First-principles data

compound & symmetry & system & functional & remark & result & experiment \\
\hline
Al3B4N7 & R3m, no. 160 & uniaxially strained by +0.5% along [11-20] & GGA-PBEsol & - & hole effective mass (harmonic mean over directions) 0.950 m_0; ΔE vs. the undeformed cell 0.222 meV/atom; σ_uniaxial (tensile > 0) 2.002 GPa & - \\
Pt3PdSe8 & R-3m, no. 166 & shear strain of +3.6% between the [11-20] and [0001] directions & rev-vdW-DF2 & - & calculated energy gap 0.0 eV & - \\
IrNi5 & P-62m, no. 189 & +1.5% biaxial strain parallel to (0001), zero out-of-plane strain & DFT-LDA & - & magnetization M 0.6 μB/atom & - \\
CsY2TlTe4 & P-6m2 & - & r2SCAN meta-GGA & - & hole effective mass (harmonic mean over directions) 0.716 m_0 & - \\
PtPd3Ge4 & Pm, no. 6 & - & GGA-PBEsol & - & formation enthalpy -0.5 eV per atom & - \\
SrPb3 & R-3m, no. 166 & - & GGA-PBEsol & - & mean atomic volume 31 Å³ per atom & SrPb3 (P4/mmm): volume 30.84 Å³/atom (diffraction) \\
ScCr8CoSi2 & I4_1/amd, no. 141 & - & GGA-PBE & - & a 9.936 angstrom; lattice parameter c 6.252 angstrom & - \\
CaLaMg & I4mm & - & GGA-PBEsol & without LO-TO splitting & highest optical phonon frequency at Γ 194 cm⁻¹ & - \\
CoFe & R-3m, no. 166 & - & GGA-PBEsol & doubtful & DOS within ~0.2 eV of EF 1.380 states/eV per atom; near-EF spin polarization -19.55 % & - \\
PtNi8 & I4/mmm, no. 139 & in the ferromagnetic phase & N12 & - & formation enthalpy 0.0 eV per atom & - \\
TaPd7 & Fm-3m, no. 225 & - & DFT-LDA & - & DOS within ~0.2 eV of EF 0.822 states/eV per atom & - \\
CuCN & P6mm, no. 183 & constrained to the AuCN lattice & r2SCAN+D3(BJ) & doubtful: two programs disagree under rev-vdW-DF2 & calculated minimum vertical band gap 1.887 eV & - \\
Sr2Cd3GaSn4 & P-4m2, no. 115 & - & LDA+SOC & doubtful & DOS within ~0.2 eV of EF 0.291 states/eV per atom & - \\
GeSn2S3Se3 & R3, no. 146 & - & optB88-vdW & - & calculated energy gap 0.6 eV & - \\
Ge2H6O2S & Cmcm, no. 63 & uniaxially strained by -0.75% along [010] & rVV10 & - & mean atomic volume 14 Å³ per atom & - \\
ordered Mg0.2Cd0.4Zn0.4O & Cm, no. 8 & - & r2SCAN meta-GGA & - & hole effective mass (harmonic mean over directions) 0.546 m_0 & - \\
AgZnPO4 & I-4, no. 82 & - & SevenNet-0 (machine-learned potential) & - & mean atomic volume 14 Å³ per atom & AgZnPO4 (P21/c): volume 14.08 Å³/atom (296 K, diffraction) \\
Fe5GaPb2 & I4/mmm & - & PET-OMat-S (machine-learned potential) & - & mean atomic volume 16 Å³ per atom & - \\
Hf7Mo & P4/mmm, no. 123 & - & r2SCAN meta-GGA & - & mean atomic volume 21 Å³ per atom & - \\
Co2B3 & P6_3/mmc, no. 194 & - & HSE06 hybrid DFT & - & formation enthalpy 0.2 eV per atom & - \\
ordered Sn0.5Ge3.5C & I-4m2, no. 119 & - & DFT-LDA & - & calculated energy gap 0.0 eV & - \\
La3Ag3Bi4 & I-43d, no. 220 & - & GGA-PBEsol & - & mean atomic volume 27 Å³ per atom & - \\
Ge2Ga2S5 & P-3m1, no. 164 & under biaxial strain of -3.6% in the (0001) plane & HSE06 hybrid DFT & - & calculated energy gap 0.0 eV & - \\
Hg2Zn5S7 & I-4m2, no. 119 & under biaxial strain of -2% in the (001) plane & HSE06 hybrid DFT & - & calculated minimum vertical band gap 1.696 eV; hole effective mass (harmonic mean over directions) 0.487 m_0; ΔE vs. the undeformed cell 4.252 meV/atom; mean in-plane stress σ∥ (positive = tensile) -1.612 GPa & - \\